Computed values

Formula & Symmetry & Case & Method & Remark & Result & experimental value \\
\hline
Ta2Mo2GeSi & P4mm & - & HSEsol & - & volume 15 Å³ per atom & - \\
SnTlCsCl$_{5}$Br & #44 & - & mBEEF & doubtful & hole mass (harmonic mean over directions) 1.744 m_e & - \\
Mo2TaVC4 & R-3m & - & MACE-MPA-0 (machine-learned potential) & - & lowest optical phonon at the zone centre (negative if imaginary) -53.15 cm⁻¹ & - \\
Bi$_{2}$Ni$_{2}$LaBa & #164 & - & DFT (r2SCAN) & - & density 8.197 g/cm³; mean distance to the nearest neighbour 2.884 Å; lattice constant a 4.510 Å; lattice constant c 9.335 Å; mean distance from the Bi site to its 3 nearest neighbours 2.614 Å & - \\
Mg$_{3}$CdSTe$_{3}$ & #160 & - & DFT (PBEsol) & - & mean electron mass 0.17 electron masses & - \\
zinc-blende germanium carbide & - & - & OFR2 & doubtful: it includes the strain energy of another functional's geometry & energy of mixing from Ge and C in the Fd-3m structure 307.3 meV/atom & - \\
Ca$_{3}$GeO & #74 & - & CAM-B3LYP & - & theoretical band gap 3.0 eV & optical gap 0.8 eV (from a Tauc plot for a direct gap, at room temperature, by diffuse reflectance, on a pressed powder) \\
Ga$_{2}$LiCsS$_{4}$ & #82 & - & DFT (PBEsol) & doubtful & hole mass (harmonic mean over directions) 1.030 m_e & - \\
Ni$_{2}$HfSi$_{2}$ & #139 & under 20 GPa pressure & DFT (r2SCAN) & - & change in volume -8.400 % & - \\
SnCoMn$_{2}$ & #216 & under biaxial strain of -2% in the (111) plane & PBEsol+SOC & doubtful: the run may have ended in a false, metastable or unconverged electronic or spin state & net moment 1.9 μB per atom & unstrained SnCoMn2 (F-43m): saturation moment per atom 0.745 μB (polycrystal, 5 K, SQUID) \\
W$_{2}$VTi & #123 & - & DFT (r2SCAN) & without LO-TO splitting & top optical phonon 294 cm⁻¹ & - \\
B2 PdCu & Pm-3m & -1.5% biaxial strain in the (111) plane & PET-OMAD-S (machine-learned potential) & - & energy relative to the unstrained cell 6.480 meV/atom; mean in-plane stress, positive in tension -5.457 GPa & - \\
AlGaScN$_{3}$ & #156 & under uniaxial strain of +1% in the [1$\bar{1}$00] direction & DFT (PBEsol) & - & lowest optical phonon at the zone centre (negative if imaginary) 124.6 cm⁻¹; mean lattice thermal conductivity at 300 K 9.486 W/(m K); lattice thermal conductivity across the c axis at 300 K 10.58 W/(m K); lattice thermal conductivity along the c axis at 300 K 7.299 W/(m K); mean lattice thermal conductivity at 300 K with a single isotope of each element 9.516 W/(m K) & - \\
orthorhombic caesium lead bromide & - & under uniaxial strain of -1.2% in the [100] direction & DFT (r2SCAN) & - & longest distance from Pb to its first shell of neighbours 3.245 Å; mean transverse strain 0.394 % & - \\
Ge$_{7}$STe$_{6}$ & #166 & - & DFT (r2SCAN) & - & energy of formation 0.0 eV per atom & - \\
ZrSc7Sb4 & I-42m & - & DFT (PBEsol) & - & bulk modulus 83 GPa & - \\
MoW$_{3}$C$_{4}$ & #187 & - & LDA (VWN) & - & density of states within about 0.2 eV of the Fermi level 0.170 states/eV per atom & - \\
CaSrPBr & #160 & keeping the SrCaAsBr lattice & DSH & - & theoretical band gap 2.9 eV & - \\
NaMg4SbBi2 & P4/mmm & - & HISS & - & theoretical smallest direct gap 1.037 eV & - \\
Pd$_{3}$O$_{4}$ & #65 & - & optB86b-vdW+U & - & density of states within about 0.4 eV of the Fermi level 0.475 states/eV per atom & - \\
Zr$_{3}$MgN & #47 & under biaxial strain of -1.2% in the (100) plane & r2SCAN+SOC & - & density of states within about 0.2 eV of the Fermi level 0.484 states/eV per atom; energy relative to the unstrained cell 4.382 meV/atom; mean in-plane stress, positive in tension -3.096 GPa & - \\
ZrS$_{2}$ (zirconium disulphide) & #186 & under biaxial strain of -3% in the (0001) plane & HSE06+D3 & - & volume 22 Å³ per atom & - \\
RbKMg2Sb2 & P4mm & - & MACE-MPA-0 (machine-learned potential) & - & elastic constant C44 11.82 GPa; Poisson's ratio (Hill average) 0.250; longitudinal speed of sound in a polycrystal 3.407 km/s; transverse speed of sound in a polycrystal 1.968 km/s; elastic Debye temperature 200.9 K & - \\
Ba2MgP2 & Cmc21 & - & PET-MAD-S 1.6 (machine-learned potential) & - & shear modulus (Hill average) 24.63 GPa; Young's modulus (Hill average) 61.09 GPa; Poisson's ratio (Hill average) 0.240; longitudinal speed of sound in a polycrystal 4.290 km/s; transverse speed of sound in a polycrystal 2.508 km/s; elastic Debye temperature 264.7 K & - \\